{"formula": "(100)-oriented Au₅Pd₄ surface", "sg": "#139", "case": "17.0 Å thick film", "xc": "HSE06", "theoretical bandgap [eV]": 0.00}
{"formula": "Al₂Mg₂S₃Te₂", "sg": "#164", "xc": "HSE06+D3", "theoretical bandgap [eV]": 3.01}
{"formula": "Sr2AuBi", "case": "(110) film, about 8 Å thick, with Sb for the outermost Bi", "xc": "HSE12s+SOC", "remark": "doubtful: so small a gap may close between the k-points", "theoretical bandgap [eV]": 0.10}
{"formula": "CuP₂BiSe₆", "sg": "#148", "case": "isolated sheet, 2-layer-thick film", "xc": "r2SCAN+D3(BJ)", "theoretical bandgap [eV]": 1.62, "measured": "bulk CuP2BiSe6 (P-31c): band gap 1.2 eV (powder, 295 K, diffuse reflectance)"}